DFT results

Crystal  Space group  Case  observed  Functional  Result
ordered W₀.₅Mo₀.₅S₂  -  sheet, +1% in-plane uniaxial strain perpendicular to the shortest lattice vector  -  PBEsol  lattice constant a 3.137 Å; cell parameter along the b axis 5.500 Å; mean nearest-neighbor separation 2.395 Å; height difference Δz between the highest and lowest atoms 3.117 Å; shortest Mo–neighbor distance in the first coordination shell 2.393 Å; maximum distance from Mo to its first-shell neighbors 2.407 Å
corundum-type Mg₄Ta₂O₉  -  -  a = 5.163, c = 14.035 Å (single crystal, single-crystal X-ray diffraction)  PBEsol  lattice constant a 5.159 Å; c lattice constant 14.01 Å; mass per unit volume 6.200 g cm⁻³; mean nearest-neighbor separation 1.968 Å
ordered Ge₀.₈Si₀.₂  Imma, orthorhombic  -2.25% biaxial strain parallel to (010)  -  PBEsol  lattice constant a 3.893 Å; cell parameter along the b axis 4.037 Å; c lattice constant 27.51 Å; mass per unit volume 4.895 g cm⁻³; mean nearest-neighbor separation 2.400 Å; shortest Ge–neighbor distance in the first coordination shell 2.408 Å
SrIBr  P4/nmm, tetragonal  at 1.5 gigapascals  -  PBE  lattice constant a 5.408 Å; c lattice constant 7.605 Å; mass per unit volume 4.396 g cm⁻³; mean nearest-neighbor separation 3.280 Å; shortest I–neighbor distance in the first coordination shell 3.391 Å; maximum distance from I to its first-shell neighbors 3.824 Å
Er2PrCo2Ge2  Pbcm  -  -  PBE  lattice constant a 5.613 Å; cell parameter along the b axis 7.765 Å; c lattice constant 12.79 Å
ordered Al₀.₇₅In₀.₂₅N  P4̄3m, cubic  ordered P4̄3m structure  -  r2SCAN  lattice constant a 4.522 Å; mass per unit volume 4.521 g cm⁻³; mean nearest-neighbor separation 1.937 Å
Mg₂Co₃Ni₃C₂  Pmmm, orthorhombic  -  -  r2SCAN  lattice constant a 3.709 Å; cell parameter along the b axis 3.803 Å; c lattice constant 7.521 Å; mass per unit volume 6.659 g cm⁻³; mean nearest-neighbor separation 2.024 Å
AlBP₂  P3m1, trigonal  +1% biaxial strain parallel to (0001)  -  r2SCAN  lattice constant a 3.543 Å; c lattice constant 17.89 Å; mass per unit volume 2.555 g cm⁻³; mean nearest-neighbor separation 2.107 Å; shortest B–neighbor distance in the first coordination shell 1.983 Å; maximum distance from B to its first-shell neighbors 2.143 Å
ordered TiSi₀.₆₂₅Ge₀.₃₇₅  P2/m, monoclinic  -  -  PBEsol  lattice constant a 4.326 Å; cell parameter along the b axis 3.616 Å; c lattice constant 15.10 Å; mass per unit volume 5.227 g cm⁻³; mean nearest-neighbor separation 2.602 Å; β (conventional cell) 94.34 °
LuLaIr6B4  P6/mmm  +3% uniaxial strain along [0001]  -  PBE  lattice constant a 5.429 Å; c lattice constant 6.566 Å; mass per unit volume 14.96 g cm⁻³; mean nearest-neighbor separation 2.398 Å; shortest B–neighbor distance in the first coordination shell 2.239 Å; maximum distance from B to its first-shell neighbors 2.300 Å
AgCu₂Sn  R3̄m, rhombohedral  at 3 gigapascals  -  r2SCAN  lattice constant a 4.438 Å; c lattice constant 21.68 Å; mass per unit volume 9.528 g cm⁻³; mean nearest-neighbor separation 2.648 Å; shortest Sn–neighbor distance in the first coordination shell 2.627 Å; maximum distance from Sn to its first-shell neighbors 3.257 Å
Hf₃N₂O₃  Cmcm, orthorhombic  [001] axis strained uniaxially by +0.75%  -  r2SCAN  lattice constant a 4.012 Å; cell parameter along the b axis 10.45 Å; c lattice constant 10.56 Å; mass per unit volume 9.169 g cm⁻³; mean nearest-neighbor separation 2.078 Å; shortest O–neighbor distance in the first coordination shell 2.056 Å
ordered Sn₁.₅Ge₀.₅SiN₄  Pm, monoclinic  +1.5% biaxial strain parallel to (100)  -  PBE  lattice constant a 8.305 Å; cell parameter along the b axis 3.255 Å; c lattice constant 8.519 Å; mass per unit volume 4.976 g cm⁻³; mean nearest-neighbor separation 1.859 Å; shortest Sn–neighbor distance in the first coordination shell 1.990 Å
AuAlCl₄  C2/m, monoclinic  at 2 gigapascals  -  PBE+D3(BJ)  lattice constant a 11.13 Å; cell parameter along the b axis 3.401 Å; c lattice constant 6.862 Å; mass per unit volume 4.819 g cm⁻³; mean nearest-neighbor separation 2.381 Å; shortest Al–neighbor distance in the first coordination shell 2.294 Å
half-Heusler TiCoAs  -  at 2.5 gigapascals  -  PBEsol  lattice constant a 5.513 Å; mass per unit volume 7.202 g cm⁻³; mean nearest-neighbor separation 2.387 Å; shortest Co–neighbor distance in the first coordination shell 2.387 Å; maximum distance from Co to its first-shell neighbors 2.387 Å; ΔV/V_0 -1.317 %
WMoO6  P21  -1.5% uniaxial strain along [010]  -  PBEsol  lattice constant a 3.896 Å; cell parameter along the b axis 7.476 Å; mass per unit volume 5.668 g cm⁻³; mean nearest-neighbor separation 1.778 Å
Cr₂Ag₅O₆  P3̄1m, trigonal  -  -  PBE+U  lattice constant a 5.580 Å; c lattice constant 6.253 Å
ordered Hg₀.₄Mg₀.₆S₀.₈Se₀.₂  R3m, rhombohedral  -2% biaxial strain parallel to (0001)  -  PBEsol  lattice constant a 4.034 Å; c lattice constant 50.87 Å; mass per unit volume 4.735 g cm⁻³; mean nearest-neighbor separation 2.478 Å; shortest Hg–neighbor distance in the first coordination shell 2.502 Å; maximum distance from Hg to its first-shell neighbors 2.607 Å
Mg7Ta  Fm-3m  -  -  PBE  lattice constant a 8.769 Å; mass per unit volume 3.459 g cm⁻³; mean nearest-neighbor separation 3.100 Å
IrCr₂O₆  P4₂/mnm, tetragonal  -  -  PBE+U  lattice constant a 4.558 Å; c lattice constant 9.191 Å
ordered Hg₀.₅Zn₀.₅S₀.₅Te₀.₅  Pmm2, orthorhombic  -  -  PBE  lattice constant a 4.230 Å; cell parameter along the b axis 4.332 Å; c lattice constant 6.108 Å; mass per unit volume 6.315 g cm⁻³; mean nearest-neighbor separation 2.539 Å; shortest Te–neighbor distance in the first coordination shell 2.653 Å
MoSSe  -  sheet  -  PBEsol  lattice constant a 3.201 Å; mean nearest-neighbor separation 2.434 Å; height difference Δz between the highest and lowest atoms 3.222 Å
RbLaAu₄O₈  I4̄, tetragonal  -3.6% biaxial strain parallel to (001)  -  PBEsol  lattice constant a 6.057 Å; c lattice constant 10.45 Å; mass per unit volume 9.874 g cm⁻³; mean nearest-neighbor separation 2.078 Å; shortest Au–neighbor distance in the first coordination shell 1.991 Å; maximum distance from Au to its first-shell neighbors 2.008 Å
α-cristobalite SiO2  P41212  -  a = 4.97, c = 6.94 Å (low-cristobalite), density = 2.3 g/cm³ (low cristobalite, 296 K)  LDA  lattice constant a 4.945 Å; c lattice constant 6.871 Å; mass per unit volume 2.375 g cm⁻³; mean nearest-neighbor separation 1.608 Å